DFT results

Q: What does DFT-LDA give for GaAl4PAs4 in Imm2?
A: The hole eff. mass (directional harmonic avg.) is 0.232 m0, the G_Hill is 44.80 GPa, the isotropic Young's modulus in the Voigt–Reuss–Hill (VRH) scheme is 112.5 GPa, the Poisson's ratio (Voigt–Reuss–Hill average) is 0.256 and the empirical Vickers hardness estimate is 6.764 GPa.

Task: estimate the HSE06 hybrid DFT result for Si₇C in No. 25 (in the unit cell of Ge₇C).
Answer: calculated lowest direct band-gap energy E_dir 0.420 eV

Task: estimate the r2SCAN+rVV10 result for AgCuCdSnSe₂S₂ in No. 1.
Answer: volume per atom 24 Å³ per atom

Task: estimate the HSE06 hybrid DFT result for Ba4SeTe3 in Pmmm (-2.4% biaxial strain in the (001) plane, other dimensions held).
Answer: calculated lowest direct band-gap energy E_dir 2.229 eV

Q: What does HSE06 hybrid DFT give for ordered Cd₀.₇₅Zn₀.₂₅O in No. 215 ((110) in-plane biaxial strain of +1%)?
A: The softest optical mode frequency at q = 0 (negative if unstable) is 83.81 1/cm.

Q: What does PET-MAD-S 1.6 (machine-learned potential) give for Cd₂Zn₄S₅Se in No. 160?
A: The enthalpy of formation is -0.9 eV/atom.

Q: What does HSE06 hybrid DFT give for Ti3Mo2Pt in P4/mmm (at 4 GPa) (remark: without LO-TO splitting)?
A: The highest optical phonon frequency at Γ is 306 1/cm.

Q: What does MGGAC give for ordered HgS₀.₂₅Te₀.₇₅ in No. 160 (in the unit cell of Cd₄STe₃)?
A: The calculated bandgap energy is 0.0 eV.

Task: estimate the GGA-PBEsol result for OsSi4P4 in P1 (remark: without LO-TO splitting).
Answer: highest optical phonon frequency at Γ 520 1/cm

Q: What does r2SCAN meta-GGA give for Heusler ScPt₂In?
A: The enthalpy of formation is -1.0 eV/atom.

Q: What does GGA-PBEsol give for MgTl₂SiSe₄ in No. 121?
A: The volume per atom is 26 Å³ per atom.

Q: What does r2SCAN meta-GGA give for Mo₄ZnInC₂ in No. 187?
A: The calculated bandgap energy is 0.0 eV.

Q: What does MACE-MPA-0 (machine-learned potential) give for Zr6C2N in P-31m?
A: The elastic tensor component C44 is 46.67 GPa, the Poisson's ratio (Voigt–Reuss–Hill average) is 0.281, the speed of sound (longitudinal, polycrystalline) is 5.784 km/s, the v_t (polycrystal) is 3.195 km/s and the Debye temperature (elastic) is 412.8 K.

Q: What does optPBE-vdW give for MgScPtCu in No. 216?
A: The softest optical mode frequency at q = 0 (negative if unstable) is 89.94 1/cm.

Q: What does r2SCAN meta-GGA give for YWO₄ in No. 65 ((001) in-plane biaxial strain of -3%) (remark: doubtful)?
A: The softest optical mode frequency at q = 0 (negative if unstable) is -83.25 1/cm.

As measured, YO2 (P21/c) has a volume of 17.16 Å³/atom (diffraction).
Q: What does WC give for YO2 in Immm?
A: The volume per atom is 13 Å³ per atom.